DFT results

| compound | space group | method | volume [A^3/atom] | expt. |
|---|---|---|---|---|
| Zn3Si2O7 | P21, monoclinic | r2SCAN | 13 | - |
| Sc3Lu2Ge3 | P63/mcm, hexagonal | PBEsol | 21 | - |
| BiNbMo4O16 | Pma2 | r2SCAN | 14 | - |
| baddeleyite titania | - | r²SCANh | 10 | volume 8.68 Å³/atom (diffraction) |